Computed values

mBEEF run on SiAs, isolated sheet finished: valence band maximum below the vacuum level = 5.99 eV
PET-MAD-S 1.6 (machine-learned potential) run on Sc2ZnN (Cmcm) finished: Hill shear modulus = 69.05 GPa, Hill-averaged Young's modulus = 169.4 GPa, polycrystalline Poisson's ratio ν (Hill average) = 0.226, polycrystalline longitudinal sound velocity = 6.459 km/s, transverse sound velocity v_t of the polycrystalline aggregate = 3.842 km/s, θ_D from elastic constants = 513.2 K
DFT-PBEsol run on MnPd14Ga (No. 123), H_i^× center, supercell of 32 atoms finished: D(E) averaged from about 0.4 eV below to about 0.4 eV above E_F = 1.133 states/eV per atom, electron spin polarization in an energy window around E_F = 3.42 %, net spin magnetization integrated over the cell = 10.17 μB, max. atomic spin moment m_s = 3.899 μB
r2SCAN+SOC run on TaW4Mo4 (I4/mmm), (100) surface, 14.2 Å film (remark: doubtful: it includes the strain energy of another functional's geometry) finished: surface energy γ = 3.91 J/m²
DFT-r2SCAN run on TiCoPtGa (I-4m2), (100) surface, 3.9 Å film finished: D(E) averaged from about 0.2 eV below to about 0.2 eV above E_F = 0.456 states/eV per atom
rVV10 run on TaWSe2Te2 (No. 156) finished: D(E) averaged from about 0.4 eV below to about 0.4 eV above E_F = 0.446 states/eV per atom
optPBE-vdW run on PtPd5 (C2/m), (100) surface, 6.7 Å film finished: WF = 5.56 eV
MACE-MPA-0 (machine-learned potential) run on RbAlSbH (No. 160) finished: average volume per atom = 27.3 Å³/atom
DFT (LDA) run on ordered AlP0.5As0.5 (No. 29), S_As center, on 1 of 8 sublattice sites finished: calculated max. energy gap near E_F = 0.368 eV, calculated HOMO-LUMO gap = 0.000 eV
DFT-PBEsol run on CaLa3Pd12 (No. 123), B_i^× center, supercell of 32 atoms finished: D(E) averaged from about 0.4 eV below to about 0.4 eV above E_F = 0.337 states/eV per atom
rev-vdW-DF2 run on Mo2WVSe5Te3 (No. 6) finished: ΔH_f = -0.47 eV atom⁻¹
PBEsol+DMFT run on Fe2AlB2 (No. 127) finished: calculated bandgap = 0.00 eV; vs measured: Fe2AlB2 (Cmmm): band gap = 0 eV (metallic, no gap)
DFT-r2SCAN run on Pd6NiAg (No. 123), Pd_Ag^× center, supercell of 32 atoms finished: mean outward displacement of first-shell atoms from the defect site = -0.016 angstrom, maximum host-atom displacement Δr_max = 0.023 angstrom
DFT-r2SCAN run on BaZrP2 (R-3m), (11-20) surface, 9.8 Å film finished: surface energy γ = 0.90 J/m²
DFT-r2SCAN run on ordered AlAs0.75Sb0.25 (No. 24), H_i^× center, supercell of 32 atoms finished: maximum host-atom displacement Δr_max = 0.153 angstrom
DFT-PBEsol run on Mn2ZrGe2(100) surface (No. 139), film 3.8 angstroms in thickness (remark: doubtful: this method may have relaxed the cell to another structure than the given one) finished: WF = 4.43 eV
GAM run on Cu2Ti3O8 (No. 12), Li_i^× center, supercell of 26 atoms (remark: not the ground state; doubtful) finished: calculated max. energy gap near E_F = 0.707 eV
DFT-PBEsol run on InPS2Se2 (No. 1), Si_In center, on 1 of 6 sublattice sites finished: calculated HOMO-LUMO gap = 0.000 eV
DFT (LDA) run on ordered Sn0.5Ge0.5Te(100) surface (No. 43), film 15.1 angstroms in thickness finished: electron affinity (EA) = 4.49 eV
DFT-r2SCAN run on SrRhZnIn (No. 160) finished: cell parameter a = 4.410 angstrom, lattice constant c = 17.34 angstrom
SevenNet-0+D3(BJ) (machine-learned potential) run on InGa5Al4P6Sb4 (C2) finished: polycrystalline longitudinal sound velocity = 4.703 km/s, transverse sound velocity v_t of the polycrystalline aggregate = 2.276 km/s, θ_D from elastic constants = 265.5 K
DFT-PBEsol run on Ga3Bi(10-10) surface (No. 194), film 17.1 angstroms in thickness (remark: doubtful) finished: surface energy γ = 0.41 J/m²
r2SCAN+D3(BJ) run on HfCl2Br2 (No. 13), Te_Br center, on 1 of 12 sublattice sites finished: net spin magnetization integrated over the cell = 1 μB, max. atomic spin moment m_s = 0.515 μB
DFT (LDA) run on Mg3GaSn4 (No. 47), Sn_Ga^× center, supercell of 32 atoms finished: D(E) averaged from about 0.4 eV below to about 0.4 eV above E_F = 0.436 states/eV per atom
r2SCAN0 run on triclinic CuWO4, Sc_Cu center, on 1 of 4 sublattice sites (remark: not the ground state) finished: net spin magnetization integrated over the cell = 2 μB, max. atomic spin moment m_s = 0.834 μB
r2SCAN+SOC run on Ti15Te10Br2 (No. 8), two solute atoms near each other finished: D(E) averaged from about 0.4 eV below to about 0.4 eV above E_F = 0.757 states/eV per atom
PET-MAD-S 1.6 (machine-learned potential) run on Mg4Pd3Au (No. 166), Pd_Au^× center, 32-site supercell, all Δμ = 0 relative to the elemental phases finished: E_f = -0.27 eV
optB88-vdW run on InGa5AlSb7 (Cm), neutral Sb-on-Ga antisite (site 4 of 5), 28-atom cell, from the pure elements (remark: doubtful: it includes the strain energy of another functional's geometry) finished: E_f = 1.86 eV
MS-B86bl run on Ti2Ru (Cmcm) finished: D(E) averaged from about 0.2 eV below to about 0.2 eV above E_F = 0.757 states/eV per atom
DFT-PBEsol run on VMnCoPt (No. 2) (remark: doubtful) finished: D(E) averaged from about 0.4 eV below to about 0.4 eV above E_F = 0.809 states/eV per atom, electron spin polarization in an energy window around E_F = -10.40 %, Hill shear modulus = 156.4 GPa, Hill-averaged Young's modulus = 385.1 GPa, max. atomic spin moment m_s = 2.018 μB, polycrystalline Poisson's ratio ν (Hill average) = 0.231
DFT-r2SCAN run on HfNi2Si2 (No. 139), Bi_Ni center, Bi doping level: 5.56% finished: cell parameter a = 3.754 angstrom, lattice constant c = 9.761 angstrom, mean dopant–neighbour distance over the 4 closest atoms = 2.578 angstrom, ΔV/V (per-atom volumes) = 3.088 %
DFT-HSE06 run on LaAgMo2O8 (No. 82), W_Mo center (site 1 of 2), W doping level: 25% finished: calculated max. energy gap near E_F = 4.378 eV, calculated HOMO-LUMO gap = 4.378 eV